Ir4Cu3Al in I4/mmm; HSE12s; density of states within about 0.2 eV of the Fermi level 0.668 states/eV per atom
C5H4N2O3S2 in #2, under 4 GPa pressure; HSE06+D3; calculated band gap 2.8 eV
Al5NiWTi in #3, ε_[010] = -1.5%, uniaxial; r²SCAN; reflectance at 589 nm 46.96 %; refractive index at 589 nm 3.505; extinction coefficient at 589 nm 2.478; refractive index at 193 nm 1.841; extinction coefficient at 193 nm 2.903
GaSbSe in #8, under 2 GPa pressure; HSE; calculated smallest direct gap 2.139 eV
Mo9TiTa2 in #71; HSEsol; density of states within about 0.4 eV of the Fermi level 0.427 states/eV per atom
RhRu4Ni3 in P2/m; HSE; volume 12 Å³/atom
In2Ga6N in #225; GGA-PBEsol; density 6.570 g/cm³; mean distance to the nearest neighbour 2.377 Å; lattice constant a 8.747 Å; mean distance from the Ga site to its first shell of neighbours 2.172 Å
Ru2USi2 in #139; PBEsol+SOC (remark: not the ground state); density of states within about 0.4 eV of the Fermi level 1.283 states/eV per atom; largest spin moment on one atom 0.734 μB; largest orbital moment on one atom, in size 1.551 μB; vs experiment: ordered moment 0.03 μB (CeCu2Si2 type, for U)
Nb2Ta6Hf in #164; PET-OMat-S (machine-learned potential); elastic constant C44 35.23 GPa; Poisson's ratio (Hill average) 0.410; longitudinal speed of sound in a polycrystal 3.788 km/s; transverse speed of sound in a polycrystal 1.479 km/s; elastic Debye temperature 188.1 K
Sc2CuIn3 in P3m1; AM05; formation energy -0.3 eV/atom
Al2SnC in #166; vdW-DF3-opt2; calculated band gap 0.0 eV
HfLaSbO6 in #149, ε_biax = +1% in the (11-20) plane, all other strains zero; PBEsol0; calculated band gap 5.7 eV
Cs2TlRhCl6 in Fm-3m; GGA-PBEsol; lowest optical phonon at the zone centre (negative if imaginary) 32.83 cm⁻¹; mean electronic relative permittivity 5.255; long-wavelength refractive index (mean over directions) 2.292; birefringence (extraordinary less ordinary index) 0.000
CO2 in P42/mnm; LDA (remark: without LO-TO splitting); highest zone-center phonon frequency 2364 cm-1; vs experiment: CO2 (alpha-CO2 (cubic), Pa-3): highest zone-centre phonon 2344 cm⁻¹ (film, 65 K, infrared transmission spectroscopy)
Sn4CSi3 in #38, biaxial ε∥ = +0.5%, (001) plane; LDA; density of states within about 0.2 eV of the Fermi level 0.106 states/eV per atom
InMoMg2O6 in #146, biaxial ε∥ = -1%, (0001) plane; r²SCAN; net magnetic moment 0.1 μB/atom